First-principles data

Experimentally, SeO2 (P42/mbc) has a formation enthalpy of -224 kJ/mol, or -0.774 eV/atom. SeO2 (space group P42/mbc) was studied in MACE-MPA-0 (a learned potential that was trained on PBE), at its own relaxed structure and not DFT's, where its enthalpy of formation equals -0.64 eV atom⁻¹.

In the lab, GaTe (C2/m) shows a formation enthalpy of -0.40835 eV/atom (298 K, calorimetry). Within r2SCAN meta-GGA, α-GaTe is found to have an enthalpy of formation of -0.45 eV atom⁻¹.

K2AgVS4 (space group Fddd, #70) was studied in rVV10, where its enthalpy of formation equals -1.01 eV atom⁻¹.

cubic perovskite CsCaCl3 (space group Pm-3m, #221) was studied in B3LYP, where its enthalpy of formation equals -2.54 eV atom⁻¹.

natrotantite (Na2Ta4O11) was studied in DFT (PBE), where its enthalpy of formation equals -2.73 eV atom⁻¹.

Within HSE06+D3, ThOSe (space group P4/nmm) is found to have an enthalpy of formation of -3.21 eV atom⁻¹.

EuIr2Si2 (space group I4/mmm) was studied in HSE06, corrected for spin-orbit coupling, where its enthalpy of formation equals -1.03 eV atom⁻¹.

In the lab, KIO3 (P1) shows a formation enthalpy of -501.4 kJ/mol (298 K). rhombohedral KIO3 (space group R3m) was studied in r2SCANh, where its enthalpy of formation equals -0.95 eV atom⁻¹.

In experiments on Fe2(SeO3)3 (phase not stated), the formation enthalpy is -1706.2 kJ/mol, or -1.2631 eV/atom (298 K). Within r2SCANh, Fe2(SeO3)3 (space group P63/m) is found to have an enthalpy of formation of -1.16 eV atom⁻¹.

Within optB88-vdW, hexagonal Sc3In (space group P63/mmc) is found to have an enthalpy of formation of -0.31 eV atom⁻¹.

Within rVV10, La3CuO2S3 (space group Pnma, #62) is found to have an enthalpy of formation of -2.54 eV atom⁻¹.

Ba3GeS5 (space group Pnma, #62) was studied in SCAN, where its enthalpy of formation equals -1.88 eV atom⁻¹.

Measurements on BiSI (Pnma) find a formation enthalpy of -121.2 kJ/mol (powder, 298 K, EMF with an ionic-liquid electrolyte). demicheleite-(I) (BiSI) (space group Pnma, #62) was studied in revTPSS, where its enthalpy of formation equals -0.46 eV atom⁻¹.

FeGe2 (space group I4/mcm, #140) was studied in DFT-LDA, where its enthalpy of formation equals -0.13 eV atom⁻¹.

Measurements on WOCl4 (I4) find a formation enthalpy of -671.1 kJ/mol, or -1.159 eV/atom (tetragonal, 298 K). Within SCAN, WOCl4 (space group I4, #79) is found to have an enthalpy of formation of -1.37 eV atom⁻¹.

Ba3Sr2Ti5O15 (space group C2/m, #12) was studied in r2SCAN+rVV10, where its enthalpy of formation equals -3.50 eV atom⁻¹.

In the lab, B4C (R-3m) shows a formation enthalpy of -71 kJ/mol, or -0.147 eV/atom (298 K). rhombohedral B4C was studied in r2SCAN+D3, where its enthalpy of formation equals -0.05 eV atom⁻¹.

When BeO (P63mc) is measured, the formation enthalpy is -145.7 kcal/mol (bromellite). Within SCAN, wurtzite BeO (space group P63mc, #186) is found to have an enthalpy of formation of -3.03 eV atom⁻¹.

HfGeO4 (space group I41/a, #88) was studied in DFT (PBEsol), where its enthalpy of formation equals -2.67 eV atom⁻¹.

LuCoC2 (space group Amm2, #38) was studied in rev-vdW-DF2, where its enthalpy of formation equals -0.40 eV atom⁻¹.

Within PBE+D3, Cs2HfF6 (space group P-3m1, #164) is found to have an enthalpy of formation of -3.48 eV atom⁻¹.

Measurements on K2S (Fm-3m) find a formation enthalpy of -91 kcal/mol (298 K). K2S (space group Fm-3m, #225) (structure from r2SCAN with the rVV10 vdW correction) was studied in RPA, where its enthalpy of formation equals -1.27 eV atom⁻¹.

CoB (space group Pnma, #62) was studied in DFT (PBE), where its enthalpy of formation equals -0.40 eV atom⁻¹.

In experiments on ReSi (P213), the formation enthalpy is -0.273 eV/atom (cubic, 298 K, uncertainty 20.9 kJ/mol). ReSi (space group P213) was studied in DFT (PBE), where its enthalpy of formation equals -0.28 eV atom⁻¹.